Computed values

Calculations on Cr$_{4}$MgMo [F-43m] with GGA-PBEsol yield a Poisson's ratio ν$_{H}$ in the Hill approximation of 0.304, an aggregate compressional wave velocity V$_{P}$ of 7.001 km s⁻¹, a transverse wave speed c$_{T}$ in a polycrystalline solid of 3.718 km s⁻¹ and a Debye temperature from elastic constants of 527.6 K.

With GGA-PBEsol, we obtain for CsCrTe2 [R3m] a Poisson's ratio ν$_{H}$ in the Hill approximation of 0.257, an aggregate compressional wave velocity V$_{P}$ of 3.304 km s⁻¹, a transverse wave speed c$_{T}$ in a polycrystalline solid of 1.889 km s⁻¹ and a Debye temperature from elastic constants of 198.8 K.

With r²SCAN, we obtain for cubic Cl$_{3}$CsPb a Poisson's ratio ν$_{H}$ in the Hill approximation of 0.315, an aggregate compressional wave velocity V$_{P}$ of 3.103 km s⁻¹, a transverse wave speed c$_{T}$ in a polycrystalline solid of 1.611 km s⁻¹ and a Debye temperature from elastic constants of 161.9 K. Measurements on it find a Poisson's ratio of 0.373 (cubic perovskite, 323 K, Hill average of single-crystal constants, pulse ultrasonic elastic constants), a longitudinal speed of sound of 2.594 km/s (cubic perovskite, 323 K, isotropic Hill average from single-crystal constants, pulse ultrasonic elastic constants), a transverse speed of sound of 1.166 km/s (cubic perovskite, single crystal, 323 K, isotropic Hill average from single-crystal elastic constants, ultrasonic pulse) and a Debye temperature of 119 K (cubic perovskite, single crystal, 323 K, from elastic constants, isotropic Hill average from single-crystal elastic constants, ultrasonic pulse).

With optB88-vdW, we obtain for CaO$_{3}$Tl [Pm-3m] a Poisson's ratio ν$_{H}$ in the Hill approximation of 0.336, an aggregate compressional wave velocity V$_{P}$ of 4.717 km s⁻¹, a transverse wave speed c$_{T}$ in a polycrystalline solid of 2.346 km s⁻¹ and a Debye temperature from elastic constants of 314.3 K.

With r²SCAN, we obtain for CaNiF6 [R-3] (remark: doubtful: two programs disagree under PBEsol) a Poisson's ratio ν$_{H}$ in the Hill approximation of 0.257.

Calculations on AgPd4Sn [F-43m] with r²SCAN yield a Poisson's ratio ν$_{H}$ in the Hill approximation of 0.399, an aggregate compressional wave velocity V$_{P}$ of 4.057 km s⁻¹, a transverse wave speed c$_{T}$ in a polycrystalline solid of 1.662 km s⁻¹ and a Debye temperature from elastic constants of 216.8 K.

With GGA-PBEsol, we obtain for Cs2LiInCl6 [Fm-3m] a Poisson's ratio ν$_{H}$ in the Hill approximation of 0.268, an aggregate compressional wave velocity V$_{P}$ of 3.382 km s⁻¹, a transverse wave speed c$_{T}$ in a polycrystalline solid of 1.903 km s⁻¹ and a Debye temperature from elastic constants of 211.0 K.

Calculations on FeO$_{6}$Sr$_{2}$Y [Fm-3m] with GGA-PBEsol yield a Poisson's ratio ν$_{H}$ in the Hill approximation of 0.317, an aggregate compressional wave velocity V$_{P}$ of 6.654 km s⁻¹, a transverse wave speed c$_{T}$ in a polycrystalline solid of 3.443 km s⁻¹ and a Debye temperature from elastic constants of 490.1 K.

Calculations on V3Fe [Pm-3n] with HSE yield a Poisson's ratio ν$_{H}$ in the Hill approximation of 0.356, an aggregate compressional wave velocity V$_{P}$ of 7.037 km s⁻¹, a transverse wave speed c$_{T}$ in a polycrystalline solid of 3.324 km s⁻¹ and a Debye temperature from elastic constants of 486.1 K.

With LDA, we obtain for Pd7Ag [Fm-3m] a Poisson's ratio ν$_{H}$ in the Hill approximation of 0.376, an aggregate compressional wave velocity V$_{P}$ of 4.923 km s⁻¹, a transverse wave speed c$_{T}$ in a polycrystalline solid of 2.198 km s⁻¹ and a Debye temperature from elastic constants of 304.2 K.

With LDA, we obtain for Ba4Co [Pm-3m] a Poisson's ratio ν$_{H}$ in the Hill approximation of 0.353, an aggregate compressional wave velocity V$_{P}$ of 2.533 km s⁻¹, a transverse wave speed c$_{T}$ in a polycrystalline solid of 1.206 km s⁻¹ and a Debye temperature from elastic constants of 120.3 K.

Calculations on CdAgF3 [Pm-3m, #221] with GGA-PBEsol yield a Poisson's ratio ν$_{H}$ in the Hill approximation of 0.418.

With r2SCAN+D3(BJ), we obtain for laurite (RuS$_{2}$) a Poisson's ratio ν$_{H}$ in the Hill approximation of 0.212, an aggregate compressional wave velocity V$_{P}$ of 7.714 km s⁻¹, a transverse wave speed c$_{T}$ in a polycrystalline solid of 4.666 km s⁻¹ and a Debye temperature from elastic constants of 627.1 K.

Calculations on Nb6NiPt [Pm-3] with SG4 yield a Poisson's ratio ν$_{H}$ in the Hill approximation of 0.313, an aggregate compressional wave velocity V$_{P}$ of 5.684 km s⁻¹, a transverse wave speed c$_{T}$ in a polycrystalline solid of 2.967 km s⁻¹ and a Debye temperature from elastic constants of 388.8 K.

With GGA-PBEsol, we obtain for Ga$_{2}$NY$_{6}$ [Fm-3m] a Poisson's ratio ν$_{H}$ in the Hill approximation of 0.225, an aggregate compressional wave velocity V$_{P}$ of 4.831 km s⁻¹, a transverse wave speed c$_{T}$ in a polycrystalline solid of 2.877 km s⁻¹ and a Debye temperature from elastic constants of 332.7 K.

Calculations on rock-salt CaO [Fm-3m] with rev-vdW-DF2 yield a Poisson's ratio ν$_{H}$ in the Hill approximation of 0.210, an aggregate compressional wave velocity V$_{P}$ of 8.053 km s⁻¹, a transverse wave speed c$_{T}$ in a polycrystalline solid of 4.876 km s⁻¹ and a Debye temperature from elastic constants of 665.7 K. Experiment gives it a Poisson's ratio of 0.21 (isotropic average of measured elastic constants), a longitudinal speed of sound of 8.12 km/s (rock salt, polycrystal), a transverse speed of sound of 4.93 km/s (rock salt, polycrystal) and a Debye temperature of 673 K (298 K, from elastic constants, sound velocities).

Calculations on C15 HfW2 [Fd-3m] with r²SCAN yield a Poisson's ratio ν$_{H}$ in the Hill approximation of 0.308, an aggregate compressional wave velocity V$_{P}$ of 4.737 km s⁻¹, a transverse wave speed c$_{T}$ in a polycrystalline solid of 2.493 km s⁻¹ and a Debye temperature from elastic constants of 315.6 K.

Calculations on GaSe$_{2}$ [P1] with GGA-PBEsol yield a Poisson's ratio ν$_{H}$ in the Hill approximation of 0.207, an aggregate compressional wave velocity V$_{P}$ of 3.183 km s⁻¹, a transverse wave speed c$_{T}$ in a polycrystalline solid of 1.934 km s⁻¹ and a Debye temperature from elastic constants of 220.7 K.

Calculations on Pd$_{7}$Ti [Fm-3m] (at 3 GPa) with r²SCAN yield a Poisson's ratio ν$_{H}$ in the Hill approximation of 0.349, an aggregate compressional wave velocity V$_{P}$ of 5.177 km s⁻¹, a transverse wave speed c$_{T}$ in a polycrystalline solid of 2.494 km s⁻¹ and a Debye temperature from elastic constants of 340.7 K.

Calculations on Cd$_{3}$PbSe$_{4}$ [Pm-3m] (on the lattice of Cd3PbS4) with GGA-PBEsol yield a Poisson's ratio ν$_{H}$ in the Hill approximation of 0.351, an aggregate compressional wave velocity V$_{P}$ of 4.329 km s⁻¹, a transverse wave speed c$_{T}$ in a polycrystalline solid of 2.074 km s⁻¹ and a Debye temperature from elastic constants of 250.9 K.

With LDA, we obtain for antifluorite K2O [Fm-3m] a Poisson's ratio ν$_{H}$ in the Hill approximation of 0.316, an aggregate compressional wave velocity V$_{P}$ of 4.740 km s⁻¹, a transverse wave speed c$_{T}$ in a polycrystalline solid of 2.457 km s⁻¹ and a Debye temperature from elastic constants of 302.8 K.

Calculations on GeTi$_{3}$ [Pm-3n] with LDA yield a Poisson's ratio ν$_{H}$ in the Hill approximation of 0.308, an aggregate compressional wave velocity V$_{P}$ of 6.260 km s⁻¹, a transverse wave speed c$_{T}$ in a polycrystalline solid of 3.300 km s⁻¹ and a Debye temperature from elastic constants of 444.2 K.

Calculations on Ce1 Cl6 Cs2 [No. 225] with GGA-PBEsol yield a Poisson's ratio ν$_{H}$ in the Hill approximation of 0.294, an aggregate compressional wave velocity V$_{P}$ of 2.180 km s⁻¹, a transverse wave speed c$_{T}$ in a polycrystalline solid of 1.177 km s⁻¹ and a Debye temperature from elastic constants of 122.3 K.

With SOGGA, we obtain for Ru3GaC [Pm-3m] (on the lattice of Co3GaC) a Poisson's ratio ν$_{H}$ in the Hill approximation of 0.323, an aggregate compressional wave velocity V$_{P}$ of 9.296 km s⁻¹, a transverse wave speed c$_{T}$ in a polycrystalline solid of 4.750 km s⁻¹ and a Debye temperature from elastic constants of 736.8 K.